Computed values

crystal, space group, system, functional, remark, result, experiment
LaSc2NC2, "P-3m1, No. 164", -, mBEEF, -, mean atomic volume 15 Å³ per atom, -
W2Se3Te, "P3m1, No. 156", -1.5% biaxial strain in the (0001) plane, evGW0@r²SCAN, -, computed minimum direct energy gap 1.817 eV, -
AlSeF, "C2/m, No. 12", -, HSE06+D3(BJ), -, computed minimum direct energy gap 4.477 eV, -
rubidium tin arsenide (RbSnAs), "P3m1, No. 156", -, PET-MAD-S 1.6 (machine-learned potential), without LO-TO splitting, highest-frequency Γ mode without LO–TO splitting 199 1/cm, -
InScB2N4, "I-42m, No. 121", -, HSE06 hybrid DFT, -, computed energy gap 3.3 eV, -
wurtzite GaP, P63mc, -, rMS-RPBEl, -, mean atomic volume 21 Å³ per atom, GaP (F-43m): volume = 20.24 Å³/atom (diffraction)
niobium vanadium oxide (NbVO5), "Ama2, No. 40", -, HSE06 hybrid DFT, -, mean atomic volume 20 Å³ per atom, -
NaAgCd4Ga2Se8, "Pm, No. 6", -, TASK, -, computed energy gap 2.1 eV, -
intermetallic NbPd6Ga, "P4/mmm, No. 123", -, DFT (PBEsol), -, E_form -0.5 eV atom⁻¹, -
lithium lanthanum niobium oxide (LiLa2NbO6), "P2_1/c, No. 14", +4.5% shear strain between [001] and [010], r²SCANh, -, computed minimum direct energy gap 4.947 eV, -
Rb3K3TeS2Se3, R3, -, r2SCAN meta-GGA, -, minimum optical phonon frequency ω_min at the Γ point (imaginary modes negative) 43.77 1/cm, -
yttrium hafnium boride (YHfB4), "Immm, No. 71", -, DFT-LDA, -, computed energy gap 0.0 eV, -
intermetallic NbTaWMo, "Pmmm, No. 47", -, rSCAN, -, computed energy gap 0.0 eV, -
ZrNi3B, Pm-3m, -, DFT (PBEsol), -, bulk modulus 203 GPa, -
ZnGePAs, "R3m, No. 160", at 4 GPa, DFT-LDA, -, N(E) within ~0.2 eV of E_F 0.072 states/eV per atom, -
V3Mn6AlGa2, Immm, -, DFT (PBEsol), doubtful, N(E) within ~0.4 eV of E_F 0.696 states/eV per atom; spin polarization ratio near the Fermi energy -72.11 %; G_VRH 100.9 GPa; polycrystalline Young's modulus (Hill) 261.4 GPa; frequency of the highest optical mode at Γ in the computed cell 391.5 1/cm; maximum local spin moment 1.335 Bohr magnetons, -
Sc4Se3S, "Pm-3m, No. 221", -, DFT (PBEsol), "doubtful: the k-mesh, or the interpolation on it, may be too coarse", N(E) within ~0.2 eV of E_F 0.558 states/eV per atom, -
BaCu2BP, "I4mm, No. 107", -, vdW-DF, -, E_form -0.2 eV atom⁻¹, -
KZrPO5, "C2/c, No. 15", on the lattice of AgZrPO5, r²SCAN+D3(BJ), -, mean electronic dielectric constant ε_∞ 3.238; long-wavelength refractive index n_∞ averaged over polarisation directions 1.800, -
MgBeZn4Se2Te4, "Cm, No. 8", -, DD-RSH-CAM, -, computed energy gap 2.9 eV, -
cubic barium zirconium oxide, "Pm-3m, No. 221", +4.5% shear strain between [110] and [001], DFT (PBEsol), without LO-TO splitting, highest-frequency Γ mode without LO–TO splitting 515 1/cm, "unstrained BaZrO3 (cubic perovskite, Pm-3m): highest zone-centre phonon = 520 cm⁻¹ (ceramic, IR spectroscopy)"
TiSnS3Se, "C2/m, No. 12", -, DFT (PBEsol), -, computed energy gap 0.0 eV, -
magnesium titanium aluminum carbide (MgTi4AlC2), "P-6m2, No. 187", -, MACE-MPA-0 (machine-learned potential), -, mean atomic volume 14 Å³ per atom, -
fcc palladium, -, -, r²SCAN-L, -, mean atomic volume 15 Å³ per atom, volume = 14.71 Å³/atom (diffraction)